hexagonal Li₇NO₂ in No. 194 was studied in hybrid DFT (HSE06), where its calculated minimum direct band gap equals 3.88 eV.
Within hybrid DFT (HSE06), orthorhombic CsCu₂I₃ in No. 63 is found to have a calculated minimum direct band gap of 3.24 eV.
Within hybrid DFT (HSE06), trigonal Cl₃Li₅S in No. 156 is found to have a calculated minimum direct band gap of 5.00 eV.
monoclinic CoF₃OSb in No. 12 was studied in r2SCAN+U, where its calculated minimum direct band gap equals 3.72 eV.
Within hybrid DFT (HSE06), CaZrAsN in P4/nmm is found to have a calculated minimum direct band gap of 0.39 eV.
hexagonal Ag₃BaP₃Sr₂ in No. 182 was studied in hybrid DFT (HSE06), where its calculated minimum direct band gap equals 0.92 eV.
Within hybrid DFT (HSE06), PbLa3Se3 in C2 is found to have a calculated minimum direct band gap of 0.51 eV.
Within hybrid DFT (HSE06), monoclinic BF₃HKO in No. 4 is found to have a calculated minimum direct band gap of 8.60 eV.
Within hybrid DFT (HSE06), monoclinic Ca₂I₂O₇ in No. 12 is found to have a calculated minimum direct band gap of 4.12 eV.
Within r2SCANh, Ra2HgWO6 in Fm-3m is found to have a calculated minimum direct band gap of 4.01 eV, a calculated density of 10.00 g/cm3 and an E_hull (compound itself excluded from the hull) of 34 meV atom⁻¹.
Ca2CdP2 in Cmc21 was studied in hybrid DFT (HSE06), where its calculated minimum direct band gap equals 2.09 eV. Measurements on it find an optical gap of 1.98 eV (at an unstated temperature, by optical measurements).
Within hybrid DFT (HSE06), PbB2O3F2 in P3 is found to have a calculated minimum direct band gap of 7.26 eV.
Within r2SCAN+rVV10, RbBiO2 in C2/c is found to have a calculated minimum direct band gap of 2.31 eV.
Within hybrid DFT (HSE06), orthorhombic IrLuS₃ in No. 62 is found to have a calculated minimum direct band gap of 2.26 eV.
tetragonal Br₆HfK₂ in No. 87 was studied in hybrid DFT (HSE06), where its calculated minimum direct band gap equals 4.44 eV.
Within PBE0, monoclinic HLiLu₂O₄ in No. 6 is found to have a calculated minimum direct band gap of 6.39 eV and a calculated density of 8.16 g/cm3.
orthorhombic GeI₃Tl in No. 62 was studied in hybrid DFT (HSE06), where its calculated minimum direct band gap equals 2.56 eV.
trigonal BiMg₃Sb in No. 156 was studied in hybrid DFT (HSE06), where its calculated minimum direct band gap equals 1.04 eV.
Within hybrid DFT (HSE06), trigonal BiLuO₃ in No. 156 is found to have a calculated minimum direct band gap of 3.20 eV.
orthorhombic AuCl in No. 67 was studied in r2SCAN+D4, where its calculated minimum direct band gap equals 2.35 eV.
Within r2SCANh, AcTaO4 in Cmc21 is found to have a calculated minimum direct band gap of 4.67 eV, a calculated density of 9.22 g/cm3 and an E_hull (compound itself excluded from the hull) of -88 meV atom⁻¹.
cubic IrLiPbZr in No. 216 was studied in hybrid DFT (HSE06), where its calculated minimum direct band gap equals 2.37 eV.
rhombohedral F₄HgRb₂ in No. 160 was studied in hybrid DFT (HSE06), where its calculated minimum direct band gap equals 5.05 eV and its E_hull (compound itself excluded from the hull) equals 31 meV atom⁻¹.
Within hybrid DFT (HSE06), rhombohedral B₇C₂N₇ in No. 160 is found to have a calculated minimum direct band gap of 7.19 eV.
Within r2SCAN+U, monoclinic Co₂O₅P in No. 15 is found to have a calculated minimum direct band gap of 1.27 eV.
Within HSE06+D3, triclinic AsFO₂Zn in No. 1 is found to have a calculated minimum direct band gap of 4.84 eV, a calculated density of 4.43 g/cm3 and an E_hull (compound itself excluded from the hull) of 55 meV atom⁻¹.
tetragonal GeO₈Th₃ in No. 121 was studied in DFT (r2SCAN), where its calculated minimum direct band gap equals 5.03 eV.
Within DFT (r2SCAN), tetragonal O₆RuScSr₂ in No. 87 is found to have a calculated minimum direct band gap of 1.09 eV.
triclinic Be₂F₅O₂P in No. 1 was studied in DFT (PBE), where its calculated minimum direct band gap equals 6.82 eV.
Within hybrid DFT (HSE06), trigonal I₆MgYb₂ in No. 162 is found to have a calculated minimum direct band gap of 2.95 eV.
rhombohedral Br₅Cs₄Rb in No. 166 was studied in HSEsol, where its calculated minimum direct band gap equals 5.55 eV, its calculated density equals 4.50 g/cm3 and its E_hull (compound itself excluded from the hull) equals 15 meV atom⁻¹.
orthorhombic Br₂I₂Pd in No. 55 was studied in hybrid DFT (HSE06), where its calculated minimum direct band gap equals 0.24 eV.